DFT results

α-cobalt(II) iodide (P-3m1, no. 164) | r2SCAN+rVV10 (remark: not the ground state) | net magnetic moment μ: 1.0 μ_B/atom
Ba2Ni2Cd (C2/c, no. 15) | PBE | net magnetic moment μ: 0.0 μ_B/atom
TiYO3 (P3m1, no. 156), at 5 GPa | r2SCAN | net magnetic moment μ: 0.2 μ_B/atom [expt.: TiYO3 (orthorhombic GdFeO3-type perovskite, Pnma) at ambient pressure: saturation moment per atom = 0.16 μB (single crystal, magnetometry)]
VWSe4, nanosheet, +1% in-plane biaxial strain | PBEsol (remark: doubtful: the run may have ended in a false, metastable or unconverged electronic or spin state) | net magnetic moment μ: 0.1 μ_B/atom
Co3Te4 (Fd-3m, no. 227), biaxial ε∥ = +2%, (001) plane | r2SCAN | net magnetic moment μ: 0.2 μ_B/atom
Co2InVO6 (Cmcm, no. 63) | PBE+U | net magnetic moment μ: 0.0 μ_B/atom
Cd2Re2O7 (Fd-3m) | PBEsol | net magnetic moment μ: 0.1 μ_B/atom
PbVO3 (P4mm), spins alternating (100) planes | PBE+D3(BJ) | net magnetic moment μ: 0.0 μ_B/atom
MoFe2Al (I4/mmm, no. 139) | optB86b-vdW | net magnetic moment μ: 0.0 μ_B/atom
MnMo3P4 (P-6m2, no. 187), at 7.5 GPa | r2SCAN | net magnetic moment μ: 0.1 μ_B/atom
vanadium disulfide (Pa-3, no. 205) | HSE06 | net magnetic moment μ: 1.0 μ_B/atom
Ba2TiRuO6 (P4/mmm, no. 123) | LDA | net magnetic moment μ: 0.0 μ_B/atom
Fe2AsBr (P-6m2, no. 187), at 15 GPa | rev-vdW-DF2 | net magnetic moment μ: 0.5 μ_B/atom
W2TiVO8 (Immm, no. 71), biaxial ε∥ = -1.2%, (001) plane | LDA+U (remark: not the ground state) | net magnetic moment μ: 0.2 μ_B/atom
CoFe (Cmmm), -1% biaxial strain in the (001) plane | PBE | net magnetic moment μ: 2.2 μ_B/atom [expt.: unstrained CoFe (Pm-3m): saturation moment per atom = 2.5 μB (0 K)]
Fe9CoPtPd (Pm, no. 6) | PBEsol | net magnetic moment μ: 2.2 μ_B/atom
Fe2AlB2 (Cmmm, no. 65) | revPBE | net magnetic moment μ: 0.5 μ_B/atom [expt.: saturation moment per atom = 0.48 μB (2 K, saturation magnetisation)]
TaVS5 (Pm, no. 6), at 6 GPa | PBEsol | net magnetic moment μ: 0.0 μ_B/atom
NaMg14V (P-6m2, no. 187) | LDA (VWN) | net magnetic moment μ: 0.2 μ_B/atom
Nb3Mo3CoAg (R3, no. 146) | PBEsol | net magnetic moment μ: 0.2 μ_B/atom
W5Co (Cmmm, no. 65), at 7.5 GPa | PBE | net magnetic moment μ: 0.3 μ_B/atom
Li6PdV2F18 (C2) | r2SCAN | net magnetic moment μ: 0.1 μ_B/atom
SrFe2PbO6 (P4/mmm, no. 123), at 8 GPa | PBE | net magnetic moment μ: 0.7 μ_B/atom
PdNi5 (R32, no. 155), FM | PBE | net magnetic moment μ: 0.6 μ_B/atom
Fe3CoPt3Ni5 (Pmm2, no. 25), biaxial ε∥ = -2.25%, (001) plane | RPBE | net magnetic moment μ: 1.3 μ_B/atom
TiHf2TaO8 (P2, no. 3) | PBEsol | net magnetic moment μ: 0.1 μ_B/atom
Co3PdCu2 (P3m1, no. 156) | PBE | net magnetic moment μ: 0.9 μ_B/atom
V2WMoTe8 (P3m1, no. 156) | revTPSS | net magnetic moment μ: 0.2 μ_B/atom
MnFe2Pd3Ni6 (Pmm2) | optB88-vdW | net magnetic moment μ: 1.2 μ_B/atom
MnZnS2 (Cm, no. 8), biaxial ε∥ = -1%, (010) plane | r2SCAN | net magnetic moment μ: 0.0 μ_B/atom
Sr3NbRu2O9 (Cmmm, no. 65), +2% biaxial (001) strain at constant perpendicular cell length | revPBE | net magnetic moment μ: 0.2 μ_B/atom
Fe3CoNi2 (Pmmm), at 5 GPa | PBEsol | net magnetic moment μ: 1.7 μ_B/atom